Calculated properties

crystal & space group & case & method & remark & result & experiment \\
\hline
Ba3SrI4Br4 & Pm & - & PBEsol & - & static dielectric constant 10.2 & - \\
PdGeTe4 & P2/m & - & r2SCAN & doubtful: it includes the strain energy of another functional's geometry & formation energy -0.12 eV/atom & - \\
ordered TaAs1.25P0.75 & P1 & - & r2SCAN & - & bulk modulus 154 GPa & - \\
CdMgSTe & Pmm2 & -2.25% biaxial strain in the (100) plane, other dimensions held & r2SCAN & - & lowest optical phonon at the zone centre (negative if imaginary) 51.34 cm⁻¹; mean electronic relative permittivity 5.447; long-wavelength refractive index (mean over directions) 2.334 & - \\
HgZn3Se2Te2 & R3m & -1% uniaxial strain along [1-100] & PBEsol & - & energy relative to the unstrained cell 0.396 meV/atom; uniaxial stress, positive in tension -0.510 GPa & - \\
ZrPtS3Te & P3m1 & - & optB88-vdW & - & volume 23.3 Å³/atom & - \\
VMoIrRh & Pmmm & - & HSE06 & - & formation energy -0.40 eV/atom & - \\
CaIr2SiGe & I4mm & - & HSE06 & - & formation energy -0.93 eV/atom & - \\
MgScZn4 & Pmmm & - & PET-OMat-S (machine-learned potential) & - & formation energy -0.24 eV/atom & - \\
CsAcO2 & P6_3/mmc & - & LDA & - & lowest optical phonon at the zone centre (negative if imaginary) 26.03 cm⁻¹; mean electronic relative permittivity 4.140; long-wavelength refractive index (mean over directions) 2.035; birefringence (extraordinary less ordinary index) -0.064 & - \\
ordered ZnS0.8Te0.2 & P3m1 & - & rev-vdW-DF2 & doubtful: the gap is so narrow that the bands may be crossed or inverted & theoretical smallest direct gap 0.039 eV & - \\
BaScLiSSe2 & Cmcm & -1% biaxial strain in the (100) plane & HSE06 & - & volume 23.0 Å³/atom & - \\
MgCdPd3Si & R3m & +1.6% uniaxial strain along [1-100], other dimensions held & r2SCAN & - & density of states within about 0.2 eV of the Fermi level 0.203 states/eV per atom; energy relative to the unstrained cell 2.567 meV/atom; uniaxial stress, positive in tension 3.094 GPa & - \\
bismuth oxyselenide & I4/mmm & +3% biaxial strain in (100), no Poisson relaxation & PBEsol & - & energy relative to the unstrained cell 18.20 meV/atom; mean in-plane stress, positive in tension 4.972 GPa & - \\
ZrTaSnSe6 & P3m1 & - & HSE03 & - & density of states within about 0.2 eV of the Fermi level 0.264 states/eV per atom & - \\
LiNiBr4 & I-4 & - & PBEsol & - & lattice constant a 5.785 Å; lattice constant c 10.25 Å; density 3.730 g/cm³; mean distance to the nearest neighbour 2.324 Å & - \\
MgCd4Se2Te3 & I-4m2 & - & r2SCAN & - & mean electron effective mass 0.11 m_e & - \\
WCo2Ni & I4/mmm & - & SevenNet-0 (machine-learned potential) & - & formation energy -0.15 eV/atom & - \\
Na2SnGeTe4 & Fmm2 & - & HSE06 & - & formation energy -0.45 eV/atom & - \\
Ag2AlBS4 & I-4 & -0.75% (001) biaxial strain & PBEsol & without LO-TO splitting & highest zone-center phonon frequency 616 cm-1 & - \\
TaPt2 & I4/mmm & - & r2SCAN-L & - & volume 16.4 Å³/atom & TaPt2 (Cmcm): volume 15.90 Å³/atom (diffraction) \\
molybdenum dinitride & P6_3/mmc & +2.4% uniaxial deformation along [11-20], cell otherwise fixed & PBEsol & - & energy relative to the unstrained cell 8.381 meV/atom; uniaxial stress, positive in tension 12.08 GPa & - \\
ScZrTi2Sb2 & I4mm & - & PBEsol & - & volume 20.1 Å³/atom & - \\
SrLaAg2Ga2 & P-3m1 & - & r2SCAN+SOC & - & formation energy -0.45 eV/atom & - \\
Ca2Mg2SiGe & Pmc2_1 & - & PBEsol & without LO-TO splitting & highest zone-center phonon frequency 286 cm-1 & - \\
CsLiMnTe2 & I-4m2 & -0.8% (001) biaxial strain & PBEsol+U & not the ground state & largest spin moment on one atom 4.530 μB & - \\
ZrIrP & F-43m & - & PET-OMAD-S (machine-learned potential) & - & longitudinal speed of sound in a polycrystal 5.401 km/s; transverse speed of sound in a polycrystal 2.292 km/s; elastic Debye temperature 295.4 K & - \\
Y2O2S & C2/c & - & SevenNet-l3i5 (machine-learned potential) & - & formation energy -3.09 eV/atom & - \\
BaInAlGe2 & P3m1 & - & HISS & - & density of states within about 0.2 eV of the Fermi level 0.040 states/eV per atom & - \\
VSi2 & Fddd & -0.5% biaxial strain in the (100) plane & LDA & - & theoretical band gap 0.00 eV & unstrained VSi2 (P6222): band gap 0 eV (a metal, no gap) \\
Rb2CaThO4 & P2/m & +1.2% (010) biaxial strain & r2SCAN+D4+SOC & - & energy relative to the unstrained cell 2.325 meV/atom; mean in-plane stress, positive in tension 1.666 GPa & - \\
TiCu2Sn & P4/mmm & on the lattice of TiCu2Ge & rev-vdW-DF2 & - & theoretical band gap 0.00 eV & - \\